{"formula": "beta-BiI", "xc": "r²SCAN+D3(BJ)", "lattice constant a [Å]": 14.91, "lattice constant b [Å]": 4.368, "lattice constant c [Å]": 10.69, "measured": "a = 14.359, b = 4.423, c = 10.481 Å (single crystal, 302 K, single-crystal X-ray diffraction, on the paper's own axes)"}
{"formula": "monoclinic SrPbTi₂O₆", "sg": "C2/m", "xc": "r2SCAN", "lattice constant a [Å]": 17.26, "lattice constant b [Å]": 3.778, "lattice constant c [Å]": 12.27}
{"formula": "orthorhombic Cd₄HgSeTe₄", "sg": "Imm2", "xc": "HSE06", "lattice constant a [Å]": 4.593, "lattice constant b [Å]": 22.95, "lattice constant c [Å]": 6.461, "density [g/cm³]": 6.044, "mean distance to the nearest neighbour [Å]": 2.770, "shortest distance between two atoms [Å]": 2.665}
{"formula": "Hf₂ZrS₄Se₂", "case": "zirconium-site niobium in a sheet, 1 in 4", "xc": "r2SCAN", "lattice constant a [Å]": 6.386, "lattice constant b [Å]": 11.05, "height between the outermost atoms [Å]": 3.242, "mean distance from the doped site to its 6 nearest neighbours [Å]": 2.557, "change in area per atom [%]": -0.965}
{"formula": "trigonal HfSnSSe₃", "sg": "P3m1", "case": "sulfur-site chlorine (next to 3 Sn), 1 in 6", "xc": "r²SCAN+D3(BJ)", "lattice constant a [Å]": 3.764, "lattice constant c [Å]": 24.64, "mean distance from the doped site to its 3 nearest neighbours [Å]": 2.788, "change in volume per atom [%]": 0.819}
{"formula": "Ti5Se4", "sg": "I4/m", "case": "Fe substituting for Ti (12-fold site), 1 in 15", "xc": "r2SCAN", "lattice constant a [Å]": 9.646, "lattice constant c [Å]": 3.491, "mean distance from the doped site to its 12 nearest neighbours [Å]": 2.760, "change in volume per atom [%]": -0.839}
{"formula": "Ba3Er2O5Cl2", "sg": "I4/mmm", "xc": "PBEsol", "lattice constant a [Å]": 4.352, "lattice constant c [Å]": 24.66, "measured": "a = 4.386, c = 24.637 Å (single crystal, 200 K, single-crystal X-ray diffraction)"}
{"formula": "GaAlSe3", "sg": "R3c", "xc": "PBEsol", "lattice constant a [Å]": 6.439, "lattice constant c [Å]": 17.39, "density [g/cm³]": 5.321, "mean distance to the nearest neighbour [Å]": 2.524, "shortest distance between two atoms [Å]": 2.524}
{"formula": "monoclinic Hf₂CoAu", "sg": "P2₁/m", "xc": "r2SCAN", "lattice constant a [Å]": 5.532, "lattice constant b [Å]": 4.176, "lattice constant c [Å]": 6.747, "density [g/cm³]": 14.30, "mean distance to the nearest neighbour [Å]": 2.645, "β of the conventional cell [°]": 114.1}
{"formula": "trigonal Bi₃Te₂S", "sg": "P-3m1", "case": "bismuth-site lithium (next to 6 Te), 1 in 18", "xc": "r²SCAN+rVV10", "lattice constant a [Å]": 4.270, "lattice constant c [Å]": 23.86, "mean distance from the doped site to its 6 nearest neighbours [Å]": 3.029, "change in volume per atom [%]": -2.172}
{"formula": "rhombohedral Sc₂In₂AlN₅", "sg": "R-3m", "xc": "r2SCAN", "lattice constant a [Å]": 3.178, "lattice constant c [Å]": 38.60}
{"formula": "monoclinic Sc₃GaAl₂N₆", "sg": "Cm", "xc": "r2SCAN", "lattice constant a [Å]": 5.736, "lattice constant b [Å]": 3.312, "lattice constant c [Å]": 15.89, "density [g/cm³]": 3.769, "mean distance to the nearest neighbour [Å]": 1.972, "mean distance from Ga to its 4 nearest neighbours [Å]": 1.985}
{"formula": "tetragonal Ba₂Cd", "sg": "I4/mmm", "xc": "r2SCAN", "lattice constant a [Å]": 4.286, "lattice constant c [Å]": 15.47, "measured": "a = 4.272, c = 15.2 Å (diffraction)"}
{"formula": "rhombohedral Te₄O₉", "sg": "R-3", "xc": "rev-vdW-DF2", "lattice constant a [Å]": 9.401, "lattice constant c [Å]": 14.39, "measured": "a = 9.32, c = 14.486 Å (single crystal, X-ray diffraction)"}
{"formula": "orthorhombic SrLaAu₃", "sg": "Cmcm", "xc": "r2SCAN", "lattice constant a [Å]": 4.039, "lattice constant b [Å]": 28.89, "lattice constant c [Å]": 4.603, "density [g/cm³]": 10.11, "mean distance to the nearest neighbour [Å]": 2.970, "shortest distance between two atoms [Å]": 2.735}
{"formula": "Ti2MnIr2CoAl2", "sg": "P-4m2", "case": "Re substituting for Mn, 1 in 4", "xc": "r2SCAN", "remark": "doubtful", "lattice constant a [Å]": 4.253, "lattice constant c [Å]": 5.996, "mean distance from the doped site to its 8 nearest neighbours [Å]": 2.618, "change in volume per atom [%]": 0.888}